Simulation summary

| compound | symmetry | case | observed | functional | remark | result |
|---|---|---|---|---|---|---|
| Ba4Sr3Ca2 | C2/m | (010) surface, 10.0 Å film | - | optB88-vdW | - | density of states within about 0.2 eV of the Fermi level 1.440 states/eV per atom |
| Rh2O3(II)-type gallium oxide | - | (100) surface plane, 3.7 Å film | - | HSE06 | - | mean distance to the nearest neighbour 1.892 Å; distance between the film's outermost nuclei 2.323 Å; shortest distance between two atoms 1.887 Å |
| LiSb3O4Cl2 | Amm2, no. 38 | (110) surface plane, 3.7 Å film | - | r²SCAN+rVV10 | - | surface energy 0.49 J/m² |
| Mg4SeTe3 | R3m, no. 160 | (11-20) surface plane, 8.9 Å film | - | HSE06 | - | ionization potential 6.42 eV |
| In7GaP4As4 | Pmm2, no. 25 | neutral In vacancy defect (site 2 of 4), 32-atom cell, from the pure elements | - | r²SCAN+D4 | doubtful | defect formation energy 3.97 eV |
| Co4Pt5Zn | P4/mmm, no. 123 | (110) surface plane, 5.7 Å film | - | MACE-MPA-0 (machine-learned potential) | - | surface energy 1.93 J/m² |
| Si3CGe2 | Cm, no. 8 | neutral Si vacancy defect (site 2 of 3), 36-atom cell, from the pure elements | - | r²SCAN | - | defect formation energy 3.12 eV |
| Sr3CaAl8 | P3m1, no. 156 | substitutional La on the Sr site (next to 12 Al and 4 Sr), 1 in 9 | - | HSE06 | doubtful: it includes the strain energy of another functional's geometry | substitution energy -0.90 eV |
| CuGaAl | P4/nmm, no. 129 | (100) surface plane, 4.1 Å film | - | BEEF-vdW | - | work function 4.62 eV |
| K3InBr4 | I4/mmm, no. 139 | - | - | r²SCAN | - | volume 36.1 Å³ per atom |
| In3GaAl3N7 | R3m, no. 160 | neutral Al vacancy defect (site 2 of 3), 42-atom cell, from the pure elements | - | GGA-PBEsol | - | defect formation energy 8.26 eV |
| antiperovskite Ca3SnO | Pm-3m | - | - | HSE12+SOC | - | calculated widest gap near the Fermi level 0.408 eV; calculated gap between filled and empty levels 0.408 eV |
| Ti2VMoC4 | R3m, no. 160 | (11-20) surface plane, 7.5 Å film | - | LDA | - | calculated band gap 0.00 eV |
| Mg2ZnS2Se | I4mm, no. 107 | - | - | DD-r²SCANH | - | calculated band gap 2.39 eV |
| SrV2O5 | P21/m, no. 11 | substitutional Y on the Sr site, 1 in 4 | - | r²SCAN0 | - | calculated widest gap near the Fermi level 2.564 eV; calculated gap between filled and empty levels 0.000 eV |
| YHf5In8 | Cmmm, no. 65 | close pair | - | MS-PBEl | - | density of states within about 0.4 eV of the Fermi level 0.640 states/eV per atom |
| MgSiPAs | - | thin (010)-oriented layer, about 8 Å thick ({110} on the underlying tetragonal axes) | - | HSE12 | - | calculated smallest direct gap 1.827 eV |
| InGa5N5Sb | P3m1, no. 156 | - | - | SOGGA | - | density of states within about 0.4 eV of the Fermi level 0.113 states/eV per atom |
| Zr3PtCu2Al3 | P31m, no. 157 | neutral Pt-on-Al antisite defect, 27-atom cell, from the pure elements | - | HSE06 | doubtful: it includes the strain energy of another functional's geometry | defect formation energy 0.11 eV |
| CrRh | P4/mmm, no. 123 | (110) surface plane, 11.1 Å film | - | v2-sregTM | - | density of states within about 0.2 eV of the Fermi level 1.279 states/eV per atom; spin polarisation near the Fermi level 38.10 %; largest spin moment on one atom 3.436 μB |
| La2ZnCrO6 | R-3, no. 148 | (11-20) surface plane, 5.5 Å film | - | HSEsol | - | electron affinity 2.95 eV |
| Cr3Fe3GeAs2 | P31m, no. 157 | - | - | HSE06 | - | density of states within about 0.4 eV of the Fermi level 0.291 states/eV per atom; spin polarisation near the Fermi level 15.65 %; largest spin moment on one atom 3.620 μB |
| PtTe | P42/mmc, no. 131 | (101) surface plane, 6.8 Å film | - | optB88-vdW | doubtful: it includes the strain energy of another functional's geometry | surface energy 0.61 J/m² |
| V5Se4 | I4/m | Ag substituting for V (12-fold site), 1 in 15 | - | HSE12s | - | density of states within about 0.4 eV of the Fermi level 0.441 states/eV per atom |
| RhNi3Se8 | P-3m1, no. 164 | neutral Se-on-Ni antisite defect, 36-atom cell | - | r²SCAN+D3(BJ) | - | mean outward shift of the defect site's first shell of neighbours 0.220 Å; largest shift of a host atom 0.228 Å |
| Mg2CdZnSe4 | Cm, no. 8 | - | - | GGA-PBEsol | - | mean electron mass 0.14 electron masses |
| Mn4ZnGaC2 | P-6m2 | (11-20) surface, 4.3 Å film | - | r²SCAN | - | calculated band gap 0.00 eV |
| Nb2Co | - | (101) film, about 10 Å thick, with Ni for the outermost Co | - | HSE06 | - | density of states within about 0.2 eV of the Fermi level 0.849 states/eV per atom |
| HfTi5Nb2N8 | I4/mmm, no. 139 | neutral N vacancy defect (next to 1 Hf, 2 Nb and 3 Ti), 32-atom cell, from the pure elements | - | r²SCAN | - | defect formation energy 2.51 eV |
| Ru2IrCuAl2 | P4/mmm, no. 123 | (110) surface plane, 8.4 Å film | - | LDA | doubtful: it includes the strain energy of another functional's geometry | surface energy 2.41 J/m² |
| Ir (iridium) | P63/mmc, no. 194 | (0001) surface plane, 15.5 Å film | bulk Ir (Fm-3m): band gap = 0 eV (a metal, no gap) | optPBE-vdW | - | calculated band gap 0.00 eV |
| Fe2TlS2 | I4/mmm | Ni substituting for Fe, 1 in 10 | - | r²SCAN | - | density of states within about 0.4 eV of the Fermi level 0.637 states/eV per atom |